When AlB2N3 (I-4m2) (+1% biaxial strain in the (001) plane, other dimensions held) is calculated with GLLB-SC, the theoretical smallest direct gap is 5.779 eV.

We ran r2SCAN+SOC on IrMo5 (Cmmm) and found that its volume is 15.5 Å³ per atom.

We ran MACE-MPA-0 (machine-learned potential) on AlTiTa (P4/nmm) and found that its shear modulus (Hill average) is 49.87 GPa, its Young's modulus (Hill average) is 132.6 GPa, its elastic constant C11 is 154.9 GPa, its elastic constant C12 is 114.8 GPa, its elastic constant C13 is 98.40 GPa and its elastic constant C33 is 251.3 GPa.

When Cs3SO4H (P-43m) (on the lattice of Cs3SO4F) is calculated with vdW-DF2 (remark: without LO-TO splitting), the highest zone-center phonon is 931 cm⁻¹.

We ran DFT-PBEsol on Sc2InAl3Sb6 (Pm) and found that its volume is 24.8 Å³ per atom.

We ran MACE-MPA-0 (machine-learned potential) on A15 SnNb3 (Pm-3n) (-2% uniaxial strain along [111]) (remark: without LO-TO splitting) and found that its highest zone-center phonon is 154 cm⁻¹.

We ran r2SCAN+D3(BJ)-ATM on ordered Mg0.5Zn0.5Se0.75S0.25 (C2) and found that its theoretical band gap is 2.73 eV.

When LiLa2NbO6 (P21/c) (-1% biaxial strain in the (001) plane) is calculated with DFT-PBEsol, the static dielectric constant is 32.4.

We ran DFT-PBEsol on Ga3AlAs2Sb2 (Pmm2) (remark: without LO-TO splitting) and found that its highest zone-center phonon is 345 cm⁻¹.

In experiments on unstrained Ge (Fd-3m), the volume is 22.64 Å³/atom (298 K, diffraction). We ran Tersoff (force field) on hexagonal-diamond Ge (P63/mmc) (+2.4% biaxial strain in the (0001) plane) and found that its volume is 23.5 Å³ per atom.

When PtPdEu2Ge6 (Amm2) is calculated with MACE-MPA-0 (machine-learned potential) (remark: without LO-TO splitting), the highest zone-center phonon is 218 cm⁻¹.

We ran SOGGA on Au2PdZn (P4/mmm) and found that its volume is 15.2 Å³ per atom.